Calculated properties

At the r2SCAN meta-GGA level, Co2TaGe in P63/mmc, No. 194 shows a volume per atom of 13.1 Å³ per atom.
According to r2SCAN+U, FePtInO5 in Cc, No. 9 has a volume per atom of 11.6 Å³ per atom.
According to r2SCAN meta-GGA, MoB2O6 in Pmn21, No. 31 has a volume per atom of 13.2 Å³ per atom.
According to r2SCAN meta-GGA, Mg7Mn4AlH24 in P-42m, No. 111 has a volume per atom of 7.4 Å³ per atom.
According to r2SCAN meta-GGA, SrFe4Si2P2 in P4/mmm has a volume per atom of 14.8 Å³ per atom.
At the r2SCAN meta-GGA level, Nb6C in C2/m, No. 12 shows a volume per atom of 16.7 Å³ per atom.
At the r2SCAN+rVV10 level, hexagonal Mn2P shows a volume per atom of 12.3 Å³ per atom. As measured, it has a volume of 12.26 Å³/atom (diffraction).
According to r2SCAN+U, Co3FeF12 in P-1, No. 2 has a volume per atom of 14.2 Å³ per atom.
At the r2SCAN+rVV10 level, MgMn2Te3 in Cmc21, No. 36 shows a volume per atom of 31.8 Å³ per atom.
According to r2SCAN+U+rVV10, beta-V2O5 has a volume per atom of 11.1 Å³ per atom. Experimentally, V2O5 (Pmmn) has a volume of 12.80 Å³/atom (292 K, diffraction).
At the r2SCAN meta-GGA level, Ba3InBi3 in Cmcm, No. 63 (spin polarization neglected) shows a volume per atom of 43.2 Å³ per atom.
According to r2SCAN meta-GGA, ramsdellite MnO2 has a volume per atom of 9.9 Å³ per atom. Measurements on MnO2 (Pnma) find a volume of 9.87 Å³/atom (diffraction).
According to r2SCAN+rVV10, CuFe2GeC2O4F12 in P-1, No. 2 has a volume per atom of 12.9 Å³ per atom.
At the r2SCAN+rVV10 level, NiCoMnMo4B7N7SeS7Cl6 in P-3 shows a volume per atom of 16.2 Å³ per atom.
At the r2SCAN meta-GGA level, Sr3SnO4 in P4/mmm shows a volume per atom of 17.0 Å³ per atom.
At the r2SCAN+rVV10 level, CoSiTe4 in Cmcm shows a volume per atom of 25.5 Å³ per atom.
According to r2SCAN meta-GGA, YCo4Si in Cmmm, No. 65 has a volume per atom of 13.9 Å³ per atom.
At the r2SCAN+U level, Mn2VO6 in P21/c shows a volume per atom of 9.5 Å³ per atom.
According to r2SCAN meta-GGA, Nd2FeIrO6 in P21/c, No. 14 has a volume per atom of 12.1 Å³ per atom.
At the r2SCAN+rVV10 level, AgNiPS4 in P42/mbc, No. 135 shows a volume per atom of 20.9 Å³ per atom.
According to r2SCAN meta-GGA, Zn3MoO6 in P1 has a volume per atom of 11.7 Å³ per atom.
At the r2SCAN meta-GGA level, CaZrSe3 in P21/m, No. 11 shows a volume per atom of 26.9 Å³ per atom.
According to r2SCAN+rVV10, Rb7TlGe7SiTe12 in R3 has a volume per atom of 36.2 Å³ per atom.
According to r2SCAN meta-GGA, GaZr3N5 in C2/m, No. 12 has a volume per atom of 13.0 Å³ per atom.
At the r2SCAN+rVV10 level, Zn2AlO2(AsO4) in P21/m shows a volume per atom of 10.1 Å³ per atom.
At the HSE06 hybrid DFT level, γ-NaFeO2 shows a volume per atom of 14.0 Å³ per atom. Experiment gives NaFeO2 (Pna21) a volume of 13.60 Å³/atom (diffraction).
According to r2SCAN+rVV10, GeSb2Se6 in P1, No. 1 has a volume per atom of 29.0 Å³ per atom.
According to r2SCAN meta-GGA, PtZn2 in P63/mmc, No. 194 (spin polarization neglected) has a volume per atom of 14.4 Å³ per atom.
At the r2SCAN meta-GGA level, AlTi3O6 in P21/c shows a volume per atom of 9.9 Å³ per atom.
According to r2SCAN meta-GGA, NiO2 in Pnnm, No. 58 has a volume per atom of 8.5 Å³ per atom.
According to r2SCAN meta-GGA, Na3TmSb2 in Ia-3, No. 206 has a volume per atom of 31.5 Å³ per atom.
At the r2SCAN+rVV10 level, MgRu2Te5 in Pmn21, No. 31 shows a volume per atom of 23.5 Å³ per atom.